crystal	symmetry	system	method	remark	result	experiment
BP2Sb	P-3m1	-	rev-vdW-DF2	doubtful	cell length c 15.55 angstrom	-
LiBe2BO3F2	R32	-	PBEsol	doubtful	cell length c 14.96 angstrom	-
AlB2-type yttrium diboride	-	-2% uniaxial strain along [11-20]	PBEsol	-	cell length c 3.839 angstrom; crystal density 5.248 g/cm³; mean distance to the closest neighbouring atom 2.131 angstrom; minimum first-shell coordination distance d_min of Y 2.676 angstrom; maximum first-shell bond length around yttrium 2.692 angstrom; average transverse strain 0.302 %	unstrained YB2 (AlB2 type, P6/mmm): a = 3.29, c = 3.835 Å, density = 5.07 g/cm³ (X-ray density)
Ge2ScGaTe5	P3m1	-	rev-vdW-DF2	doubtful	cell length c 17.05 angstrom	-
As3Ga2In	P3m1	-0.8% biaxial strain in the (10-10) plane	PBEsol	-	cell length c 10.01 angstrom; crystal density 5.460 g/cm³; mean distance to the closest neighbouring atom 2.467 angstrom; minimum first-shell coordination distance d_min of As 2.432 angstrom; maximum first-shell bond length around arsenic 2.615 angstrom; (10-10) out-of-plane strain 0.592 %	-
NiP4Pb3	I-42m	-2% biaxial strain in the (100) plane	PBE	-	cell length c 11.67 angstrom; crystal density 6.493 g/cm³; mean distance to the closest neighbouring atom 2.376 angstrom; minimum first-shell coordination distance d_min of Pb 2.693 angstrom; maximum first-shell bond length around lead 2.728 angstrom; (100) out-of-plane strain 2.422 %	-
ordered Mg0.5Zn0.5O	P4/mmm	+2% uniaxial strain along [100]	LDA	-	cell length c 4.160 angstrom; crystal density 5.416 g/cm³; mean distance to the closest neighbouring atom 2.080 angstrom; minimum first-shell coordination distance d_min of Mg 2.080 angstrom; maximum first-shell bond length around magnesium 2.118 angstrom; average transverse strain -0.501 %	-
ordered Sc0.6Al0.4N	R-3m	+2% biaxial strain in the (11-20) plane	PBE	-	cell length c 38.42 angstrom; crystal density 4.042 g/cm³; mean distance to the closest neighbouring atom 2.175 angstrom; minimum first-shell coordination distance d_min of Sc 2.236 angstrom; maximum first-shell bond length around scandium 2.253 angstrom; (11-20) out-of-plane strain -0.888 %	-
Ni4GeSi3	R3	-1.5% biaxial strain in the (11-20) plane	PBEsol	-	cell length c 7.779 angstrom; crystal density 7.147 g/cm³; mean distance to the closest neighbouring atom 2.349 angstrom; minimum first-shell coordination distance d_min of Si 2.316 angstrom; maximum first-shell bond length around silicon 2.843 angstrom; (11-20) out-of-plane strain 1.706 %	-
ordered Ta0.5Nb0.5C	P-6m2	+0.75% biaxial strain in the (10-10) plane	PBEsol	-	cell length c 5.753 angstrom; crystal density 10.81 g/cm³; mean distance to the closest neighbouring atom 2.259 angstrom; minimum first-shell coordination distance d_min of C 2.258 angstrom; maximum first-shell bond length around carbon 2.269 angstrom; (10-10) out-of-plane strain -0.450 %	-
Be3InPBi2	P-6m2	-	r2SCAN	doubtful	cell length c 12.86 angstrom	-
NbWSe2Te2	P-6m2	-1% uniaxial strain along [11-20]	rev-vdW-DF2	-	cell length c 13.35 angstrom; crystal density 8.182 g/cm³; mean distance to the closest neighbouring atom 2.669 angstrom; minimum first-shell coordination distance d_min of Te 2.727 angstrom; maximum first-shell bond length around tellurium 2.734 angstrom; average transverse strain 0.240 %	-
AlGa2InO6	P-3m1	+0.75% biaxial strain in the (10-10) plane	PBE	-	cell length c 12.19 angstrom; crystal density 5.642 g/cm³; mean distance to the closest neighbouring atom 1.984 angstrom; minimum first-shell coordination distance d_min of Ga 1.871 angstrom; maximum first-shell bond length around gallium 2.032 angstrom; (10-10) out-of-plane strain -0.784 %	-
hexagonal graphite (carbon)	-	+2% biaxial strain in the (0001) plane	rVV10	doubtful	cell length c 6.762 angstrom	unstrained C (graphite, P63/mmc): a = 2.46, c = 6.67 Å
HgTe (mercury(II) telluride)	P3221	-	r2SCAN	-	cell length c 10.39 angstrom; crystal density 8.323 g/cm³; mean distance to the closest neighbouring atom 2.716 angstrom	HgTe (F-43m): density = 8.17 g/cm³
InGaZnO4 (indium gallium zinc oxide)	R3m	-1% uniaxial strain along [11-20]	PBEsol	-	cell length c 25.87 angstrom; crystal density 6.379 g/cm³; mean distance to the closest neighbouring atom 1.983 angstrom; minimum first-shell coordination distance d_min of Ga 1.908 angstrom; maximum first-shell bond length around gallium 1.977 angstrom; average transverse strain 0.349 %	InGaZnO4 (R-3m): density = 6.1 g/cm³ (single crystal, epitaxial film, X-ray reflectivity)
h-boron nitride	P63/mmc	+1% uniaxial strain along [11-20]	rev-vdW-DF2	-	cell length c 6.588 angstrom; crystal density 2.272 g/cm³; mean distance to the closest neighbouring atom 1.450 angstrom; minimum first-shell coordination distance d_min of N 1.450 angstrom; maximum first-shell bond length around nitrogen 1.458 angstrom; average transverse strain -0.086 %	unstrained BN (hexagonal, P63/mmc): c = 6.66 Å (300 K), density = 2.2 g/cm³
ordered In1.5Ga0.5O3	R3	-1.6% biaxial strain in the (10-10) plane	PBEsol	-	cell length c 14.00 angstrom; crystal density 7.217 g/cm³; mean distance to the closest neighbouring atom 2.034 angstrom; minimum first-shell coordination distance d_min of In 2.090 angstrom; maximum first-shell bond length around indium 2.290 angstrom; (10-10) out-of-plane strain 1.499 %	-
C4GeSi4Sn	P3m1	-1% biaxial strain in the (10-10) plane	r2SCAN	-	cell length c 13.73 angstrom; crystal density 4.491 g/cm³; mean distance to the closest neighbouring atom 1.923 angstrom; minimum first-shell coordination distance d_min of C 1.847 angstrom; maximum first-shell bond length around carbon 2.086 angstrom; (10-10) out-of-plane strain 0.504 %	-
HfMo2N3	P-6m2	-1.5% biaxial strain in the (10-10) plane	PBE	-	cell length c 16.91 angstrom; crystal density 10.87 g/cm³; mean distance to the closest neighbouring atom 2.197 angstrom; minimum first-shell coordination distance d_min of Mo 2.180 angstrom; maximum first-shell bond length around molybdenum 2.200 angstrom; (10-10) out-of-plane strain 1.089 %	-
chalcopyrite copper aluminium disulphide	-	+3% uniaxial strain along [100]	PBE	-	cell length c 10.45 angstrom; crystal density 3.370 g/cm³; mean distance to the closest neighbouring atom 2.301 angstrom; minimum first-shell coordination distance d_min of Al 2.289 angstrom; maximum first-shell bond length around aluminum 2.289 angstrom; average transverse strain -1.076 %	unstrained CuAlS2 (chalcopyrite, I-42d): a = 5.323, c = 10.44 Å (298 K), density = 3.47 g/cm³
tetragonal lead titanium oxide	-	+0.75% biaxial strain in the (100) plane	PBEsol	-	cell length c 4.241 angstrom; crystal density 7.889 g/cm³; mean distance to the closest neighbouring atom 1.994 angstrom; minimum first-shell coordination distance d_min of Ti 1.768 angstrom; maximum first-shell bond length around titanium 1.985 angstrom	unstrained PbTiO3 (P4mm): density = 7.72 g/cm³ (ceramic); unstrained PbTiO3 (tetragonal perovskite, P4mm): a = 3.89, c = 4.13 Å (300 K, diffraction)
2H-barium manganese trioxide	P63/mmc	+2% biaxial strain in the (10-10) plane	PBEsol	not the ground state	cell length c 4.949 angstrom; crystal density 5.736 g/cm³; mean distance to the closest neighbouring atom 2.092 angstrom; minimum first-shell coordination distance d_min of Mn 1.909 angstrom; maximum first-shell bond length around manganese 1.912 angstrom; (10-10) out-of-plane strain -1.060 %	unstrained BaMnO3 (P63/mmc): a = 5.7, c = 4.816 Å (295 K, powder X-ray diffraction); unstrained BaMnO3 (β, hexagonal, P63/mmc): density = 6.11 g/cm³ (X-ray density)
ordered Ge0.5Si0.5O2	I-4	-2.4% biaxial strain in the (110) plane	r2SCAN	-	cell length c 7.280 angstrom; crystal density 3.083 g/cm³; mean distance to the closest neighbouring atom 1.640 angstrom; minimum first-shell coordination distance d_min of Si 1.620 angstrom; maximum first-shell bond length around silicon 1.621 angstrom; (110) out-of-plane strain 1.193 %	-